formula  space group  system  method  remark  highest phonon wavenumber at q = 0 (without LO–TO splitting) [cm⁻¹]  lab value
CrAu2O2  P-3m1  +0.5% biaxial strain in the (0001) plane  GGA-PBEsol  without LO-TO splitting  552  -
IrTi3Ta2  R-3m  -  HISS  without LO-TO splitting  463  -
RuNbSi2  P4/nmm  -  r2SCAN meta-GGA  without LO-TO splitting  382  -
InGaAlSb3  Cmc21  -  r2SCAN meta-GGA  without LO-TO splitting  313  -
beta-lead dioxide  -  -  r2SCAN meta-GGA  without LO-TO splitting  640  highest zone-centre phonon = 653 cm⁻¹ (Raman)
BeZn4SeTe4  Imm2  -  r2SCAN meta-GGA  without LO-TO splitting  464  -
Al2Ru3Si  P4/mmm  on the lattice of Co3Al2Si  SevenNet-0 (machine-learned potential)  without LO-TO splitting  485  -
rhombohedral double perovskite TaBiBa2O6  -  at 10 GPa  r2SCAN meta-GGA  without LO-TO splitting  831  -
HgCd2S2Se  Imm2  -  GGA-PBEsol  without LO-TO splitting  280  -
Zr2S  P6_3/mmc  -0.75% uniaxial strain along [0001]  DFT-LDA  without LO-TO splitting  340  -
ReMoTiS6  Cm  at 4.5 GPa  rVV10  without LO-TO splitting  414  -
CaLa2Se4  Fd-3m  on the lattice of SrLa2Se4  r2SCAN meta-GGA  without LO-TO splitting  174  -